{"formula": "HfAlC2", "sg": "P4/mmm", "case": "-1.2% uniaxial strain along [001]", "xc": "GGA-PBEsol", "remark": "without LO-TO splitting", "highest optical phonon frequency at Γ [1/cm]": 686}
{"formula": "K2ZnSiS4", "sg": "I-4", "xc": "optB88-vdW", "formation enthalpy [eV/atom]": -1.19}
{"formula": "ZnSiO₃", "sg": "Ibam, No. 72", "xc": "r²SCAN", "remark": "without LO-TO splitting", "highest optical phonon frequency at Γ [1/cm]": 1126}
{"formula": "GaAlS2Se", "sg": "Cm", "xc": "DFT-LDA", "directionally averaged hole effective mass (harmonic mean) [m₀]": 0.932}
{"formula": "BaMgAsF", "sg": "P4/nmm, No. 129", "xc": "r²SCAN", "cell volume per atom [Å³/atom]": 23.2}
{"formula": "ZrIrRhIn", "sg": "I4̄m2, No. 119", "xc": "r²SCAN", "phonon resistivity ρ_ph perpendicular to c at T = 300 K [μΩ·cm]": 63.37, "c-axis resistivity due to electron-phonon scattering at 300 K [μΩ·cm]": 4.145, "electron-phonon coupling constant λ": 0.190, "electron mean free path at 300 K [nm]": 16.97}
{"formula": "TaNiCo", "sg": "P6₃/mmc, No. 194", "xc": "MACE-MPA-0 (machine-learned potential)", "stiffness matrix element C44 [GPa]": 50.73, "Hill-averaged Poisson ratio": 0.375, "polycrystalline P-wave velocity [km s⁻¹]": 5.240, "S-wave velocity of the polycrystalline material [km s⁻¹]": 2.344, "θ_D^el [K]": 334.4}
{"formula": "Ag₃TaSSe₃", "sg": "R3m, No. 160", "xc": "PET-MAD-S 1.6+D3(BJ) (machine-learned potential)", "K_0 [GPa]": 23}
{"formula": "GeS", "sg": "P2₁/m, No. 11", "xc": "rVV10", "computed E_gap [eV]": 0.67, "experiment": "GeS (orthorhombic distorted rocksalt, Pnma): band gap 1.7 eV"}
{"formula": "NbAl", "sg": "Cmcm, No. 63", "xc": "r²SCAN", "resistivity ρ at 300 K [μΩ·cm]": 20.6}
{"formula": "WTa2Pt", "sg": "P4/mmm", "xc": "rev-vdW-DF2", "cell volume per atom [Å³/atom]": 16.7}
{"formula": "Ga3AlP2Sb2", "sg": "Pmm2", "xc": "r²SCAN", "cell volume per atom [Å³/atom]": 24.4}
{"formula": "ZrSi₃CGe₃", "sg": "Pmm2, No. 25", "xc": "MACE-MPA-0 (machine-learned potential)", "cell volume per atom [Å³/atom]": 19.7}
{"formula": "In₂GaP₃", "sg": "I4̄m2, No. 119", "case": "(001)-plane biaxial strain: -1.5%", "xc": "HSE", "computed min. direct gap [eV]": 1.685}
{"formula": "ordered Bi₂Se₀.₅Te₂.₅", "sg": "R3̄m, No. 166", "xc": "TASK", "computed min. direct gap [eV]": 0.927}
{"formula": "Cd₂MnS₃", "sg": "P6₃mc, No. 186", "xc": "DFT-LDA", "remark": "not the ground state", "total magnetic moment per atom [μ_B/atom]": 0.83}
{"formula": "LiTiRhPb", "sg": "F4̄3m, No. 216", "case": "lattice fixed to that of LiZrRhPb", "xc": "HSE", "computed E_gap [eV]": 1.26}
{"formula": "Cu₂MgSiS₄", "sg": "I4̄2m, No. 121", "xc": "RS-DDH", "computed min. direct gap [eV]": 2.976, "experiment": "Cu2MgSiS4 (Pmn21): band gap 3.2 eV (powder, UV/Vis/NIR diffuse reflectance)"}
{"formula": "SnZnO₂", "sg": "I4₁/amd, No. 141", "xc": "SevenNet-0 (machine-learned potential)", "remark": "without LO-TO splitting", "highest optical phonon frequency at Γ [1/cm]": 400}
{"formula": "Pb₃CdSnS₅", "sg": "R3m, No. 160", "case": "uniaxially strained by -1% along [0001]", "xc": "r²SCAN", "cell volume per atom [Å³/atom]": 24.8}
{"formula": "Si", "sg": "P2₁/m, No. 11", "xc": "PET-OMat-S (machine-learned potential)", "cell volume per atom [Å³/atom]": 21.0, "experiment": "Si (Fd-3m): volume 20.02 Å³/atom (298 K, diffraction)"}
{"formula": "ordered Hf₀.₅Ti₀.₅SeTe", "sg": "P3m1, No. 156", "xc": "r2SCAN+D3(BJ)", "remark": "without LO-TO splitting", "highest optical phonon frequency at Γ [1/cm]": 287}
{"formula": "AsNS2F6", "sg": "C2/m", "case": "at 1 GPa", "xc": "r2SCAN+D3(BJ)", "remark": "without LO-TO splitting", "highest optical phonon frequency at Γ [1/cm]": 1558}
{"formula": "AlPtCu₄", "sg": "F4̄3m, No. 216", "case": "lattice fixed to that of MgPtCu₄", "xc": "r²SCAN", "nearest-neighbor distance averaged over all atoms [Å]": 2.540, "Al-site bond length averaged over the 16 nearest neighbours [Å]": 2.848}
{"formula": "CsKGa2Pb2", "sg": "P4mm", "xc": "SCAN+rVV10", "formation enthalpy [eV/atom]": -0.25}
{"formula": "CaOCl", "sg": "C2/m, No. 12", "xc": "PET-MAD-S 1.6 (machine-learned potential)", "G_Hill [GPa]": 13.40, "Young's modulus E in the Hill approximation [GPa]": 34.31, "Hill-averaged Poisson ratio": 0.280, "polycrystalline P-wave velocity [km s⁻¹]": 4.181, "S-wave velocity of the polycrystalline material [km s⁻¹]": 2.312, "θ_D^el [K]": 281.6}
{"formula": "NiPd5In2Sn4", "sg": "Immm", "xc": "PET-OMat-S (machine-learned potential)", "S-wave velocity of the polycrystalline material [km s⁻¹]": 2.047, "θ_D^el [K]": 250.2}
{"formula": "ordered WS₁.₅Te₀.₅", "sg": "P3m1, No. 156", "xc": "rVV10", "cell volume per atom [Å³/atom]": 20.3}
{"formula": "PdAgC₂", "sg": "P6₃/mmc, No. 194", "case": "lattice fixed to that of PdAgO₂", "xc": "GGA-PBEsol", "computed E_gap [eV]": 0.00}
{"formula": "Sn₃PbTe₄", "sg": "Pm3̄m, No. 221", "xc": "r2SCAN+rVV10", "remark": "doubtful: the gap is so narrow that the bands may be crossed or inverted", "computed E_gap [eV]": 0.08}
{"formula": "BeZn3SeTeS2", "sg": "Pmm2", "xc": "r2SCAN+D3(BJ)", "formation enthalpy [eV/atom]": -0.83}
{"formula": "Zr₃MoIr₂", "sg": "Cmmm, No. 65", "xc": "GGA-PBEsol", "cell volume per atom [Å³/atom]": 17.5}